DFT results

## trigonal Mg3O2Se in P-3m1, no. 164
GGA-PBE results
G_VRH: 46.27 GPa
Hill Young's modulus EH: 120.5 GPa
elastic stiffness constant C11: 165.8 GPa
elastic stiffness constant C12: 88.87 GPa
elastic stiffness constant C13: 51.51 GPa
elastic stiffness constant C33: 198.8 GPa

## orthorhombic TiZrPb2O6 in Pmm2, no. 25
GGA-PBE results
wavenumber of the lowest-lying optical phonon at the Brillouin zone centre (negative if imaginary): 45.21 1/cm
⟨ε∞⟩: 6.145
n_avg (long-wavelength limit, mean over directions): 2.479
experiment: PbZr0.5Ti0.5O3 (alloy, P4mm): refractive index 2.54 (film, ellipsometry at 633 nm); PbZr0.5Ti0.5O3 (perovskite, P4mm): electronic permittivity 5.64 (film, spectroscopic ellipsometry)

## monoclinic ZrLaC4 in C2/m, no. 12
GGA-PBE results
ΔHf: -0.14 eV atom⁻¹

## orthorhombic NiPdSi2 in Pmn2_1, no. 31, ε_[010] = -3%, uniaxial
SevenNet-0 (machine-learned potential) results
remark: doubtful: it relaxed to a cell whose proportions differ from the given one's by over 8%
volume: 13.5 A^3/atom

## hexagonal RhRu9 in P-6m2, no. 187
LAK results
N(E) within ~0.2 eV of EF: 0.830 states/eV per atom

## rhombohedral Zn2Cu2MgO5 in R3m, no. 160
MACE-MPA-0 (machine-learned potential) results
ΔHf: -1.38 eV atom⁻¹

## orthorhombic Si4C3Ge in Amm2, no. 38
PBE+D3 results
N(E) within ~0.2 eV of EF: 0.105 states/eV per atom

## rock salt AlN, P = 10 GPa
PBEsol+D3(BJ) results
bulk elastic modulus: 314 GPa
experiment: AlN (rocksalt, Fm-3m) at ambient pressure: bulk modulus 221 GPa

## SrB6 in Pm-3m, -2.4% uniaxial strain along [110]
GGA-PBEsol results
wavenumber of the lowest-lying optical phonon at the Brillouin zone centre (negative if imaginary): 146.4 1/cm

## tetragonal PbTlI2Br in P4/mmm, no. 123, P = 3 GPa
BLYP results
volume: 45.0 A^3/atom

## rhombohedral FeMgO3 in R-3, no. 148, +2% equibiaxial strain in (0001), other strain components zero
GGA-PBE results
mean NN distance: 1.939 Å
minimum distance from Fe to its nearest neighbors: 1.909 Å
longest Fe bond length in the first coordination shell: 1.919 Å

## orthorhombic Zr2SrBaO6 in Amm2, no. 38
r²SCAN results
theoretical minimum direct energy gap: 4.196 eV

## Cr4MnO10 in C2/m
PBE+U results
cell length a: 19.98 Å
b-axis lattice constant: 3.728 Å
cell parameter along the c axis: 10.88 Å
conventional unit cell angle β: 99.60 degrees

## monoclinic TiHfGe2O8 in Pm, no. 6
GGA-PBEsol results
remark: doubtful
electron effective mass m*: 4.83 m₀

## cubic AlScLa2O6 in Fm-3m, no. 225
LAK results
volume: 12.3 A^3/atom

## PtSi in F-43m
GGA-PBE results
remark: doubtful: it includes the strain energy of another functional's geometry
relative total energy (Pnma phase taken as zero): 264.1 meV per atom

## orthorhombic VTiSi4 in F222, no. 22
GGA-PBE results
volume: 13.4 A^3/atom

## hexagonal ordered Ge0.25Si0.75 in P-6m2, no. 187, -0.75% biaxial strain parallel to (11-20)
Tersoff (force field) results
wavenumber of the lowest-lying optical phonon at the Brillouin zone centre (negative if imaginary): 85.31 1/cm

## wurtzite HgSe
MACE-MPA-0+D3(BJ) (machine-learned potential) results
volume: 29.7 A^3/atom
experiment: HgSe (F-43m): volume 28.15 Å³/atom (diffraction)

## trigonal Mo4SSeTe6 in P3m1, no. 156
rev-vdW-DF2 results
cell length a: 3.458 Å
cell parameter along the c axis: 27.45 Å
density: 7.362 g/cm^3
mean NN distance: 2.653 Å

## tetragonal AlRuLa2O6 in I4/m, no. 87, -0.5% biaxial strain parallel to (001)
GGA-PBE results
magnetic moment: 0.10 μB/atom

## TaNbTe5 in Pm
GGA-PBE results
minimum distance from Ta to its nearest neighbors: 2.647 Å
longest Ta bond length in the first coordination shell: 2.837 Å

## tetragonal Zr2Ge2PI in P4mm, no. 99
r²SCAN results
remark: doubtful
N(E) within ~0.2 eV of EF: 0.186 states/eV per atom

## hexagonal ordered In0.5Ga0.5S in P-6m2, no. 187
DFT-LDA results
direction-averaged hole mass mh (harmonic mean): 0.304 m₀
G_VRH: 20.33 GPa
Hill Young's modulus EH: 51.48 GPa
elastic stiffness constant C11: 99.58 GPa
elastic stiffness constant C12: 30.34 GPa

## Ca3GeS in Imma, -1.5% uniaxial strain along [010]
r²SCAN results
E(ε) − E(0): 0.958 meV per atom
uniaxial tensile stress (negative in compression): -0.732 GPa

## YSc2InN4 in I-4m2
GGA-PBEsol results
remark: doubtful
total (electronic + ionic) dielectric constant: 72.3

## InGaP2 in Cm, at 0.5 GPa
GGA-PBEsol results
electron effective mass m*: 0.09 m₀
experiment: InGaP2 (alloy, F-43m): electron mass 0.092 m_e (film, optically detected cyclotron resonance)

## FeMoPBi in P3m1, +3.38% shear strain between [0001] and [1-100]
DFT-LDA results
total density of states (TDOS) at EF: 0.653 states/eV per atom
mean Fermi speed: 2.359 10⁵ m/s
highest spin magnetic moment among all atomic sites: 0.000 Bohr magnetons

## orthorhombic Zn3CS in Pmmm, no. 47
DFT-LDA results
density: 5.559 g/cm^3
mean NN distance: 2.091 Å
cell length a: 3.434 Å
b-axis lattice constant: 3.746 Å
cell parameter along the c axis: 5.578 Å
mean distance between the sulfur site and the 4 closest atoms: 2.385 Å

## monoclinic LuYSi2O7 in C2/m, no. 12, -1.5% equibiaxial strain in (100), other strain components zero
r²SCAN+rVV10 results
theoretical bandgap: 5.38 eV

## tetragonal Hf2Pb3S7 in I4/mmm, no. 139
PET-OMat-S (machine-learned potential) results
ΔHf: -0.88 eV atom⁻¹

## 2H delafossite AlCuO2, ε_[0001] = -1.5%, uniaxial
GGA-PBEsol results
cell length a: 2.862 Å
cell parameter along the c axis: 11.12 Å
density: 5.161 g/cm^3
mean NN distance: 1.850 Å
minimum distance from Cu to its nearest neighbors: 1.832 Å
longest Cu bond length in the first coordination shell: 1.832 Å
experiment: unstrained AlCuO2 (P63/mmc): a = 2.863, c = 11.314 Å; unstrained AlCuO2 (delafossite, R-3m): density 5.06 g/cm³